Simulation summary

Ti$_{2}$Fe$_{4}$AlGa (P4/mmm, tetragonal), m/n superlattice, m = 1, n = 1
functional: LDA
magnetization M: 0.15 μB/atom

Mn$_{10}$FeCo (Cmmm, orthorhombic), m/n superlattice, m = 2, n = 2
functional: r2SCAN
remark: doubtful: it relaxed to a cell whose proportions differ from the given one's by over 8%
magnetization M: 1.56 μB/atom

CuAgAlFeS4 (I-4), 1 + 1 superlattice
functional: PBEsol
remark: not the ground state
magnetization M: 0.56 μB/atom

MnCo$_{2}$Ge (Fm-3m, cubic)
functional: PBEsol+SOC
magnetization M: 1.25 μB/atom
lab value: saturation moment per atom 1.28 μB (L21, spontaneous magnetisation at 4.2 or 5 K)

MnSeTe, sheet, two layers, parallel, Se over Te
functional: rVV10
magnetization M: 0.97 μB/atom

Ru$_{2}$NiPt$_{8}$Au (Pmm2, orthorhombic), m/n superlattice, m = 2, n = 2
functional: PBEsol
remark: doubtful
magnetization M: 0.14 μB/atom

AmOBr (P4/nmm)
functional: LDA+U
magnetization M: 2.00 μB/atom

TiAg (Pmma, orthorhombic)
functional: HSE06
magnetization M: 0.80 μB/atom

CuNi (P-6m2), 3 + 3 superlattice
functional: r2SCAN
magnetization M: 0.30 μB/atom

CoRuNiAl (P4/mmm, tetragonal), m/n superlattice, m = 2, n = 2
functional: PBEsol
magnetization M: 0.36 μB/atom

FeCoNi$_{2}$ (Pmm2, orthorhombic)
functional: LDA (VWN)
magnetization M: 1.35 μB/atom

CeAuSbBi (Pmm2)
functional: PBEsol+D3(BJ)
magnetization M: 0.13 μB/atom

Fe2KSe2 (I4/mmm)
functional: SOGGA
magnetization M: 1.16 μB/atom

Cs2MnCdBr6 (P-3m1), 1 + 1 superlattice
functional: LDA+SOC
magnetization M: 0.50 μB/atom

WCo4Pt (F-43m)
functional: HSE06
magnetization M: 0.97 μB/atom

Mn$_{2}$Co$_{2}$SiGe (P-6m2, hexagonal), m/n superlattice, m = 1, n = 1
functional: HSEsol
magnetization M: 1.47 μB/atom

MnCo$_{3}$Ga$_{4}$ (P4/mmm, tetragonal)
functional: LDA
magnetization M: 0.24 μB/atom

Fe$_{3}$Ir$_{4}$Cu (P4/mmm, tetragonal)
functional: r²SCAN+SOC
remark: not the ground state
magnetization M: 1.21 μB/atom

inverse Heusler Mn2CoGe (F-43m)
functional: optB86b-vdW
magnetization M: 0.75 μB/atom
lab value: saturation moment per atom 0.7475 μB (polycrystal, 5 K, SQUID)

NbRuCoAl (F-43m)
functional: HSE06
magnetization M: 0.25 μB/atom

MgIr$_{2}$CoC (P4/mmm, tetragonal)
functional: r2SCAN
remark: doubtful
magnetization M: 0.33 μB/atom

MnFe2 (Fmmm)
functional: PBEsol
magnetization M: 1.65 μB/atom

CrHfCN (I-4m2, tetragonal), m/n superlattice, m = 1, n = 1
functional: LDA
magnetization M: 0.46 μB/atom

Co$_{2}$NiCuIn$_{4}$ (Pmm2, orthorhombic)
functional: PBEsol
magnetization M: 0.09 μB/atom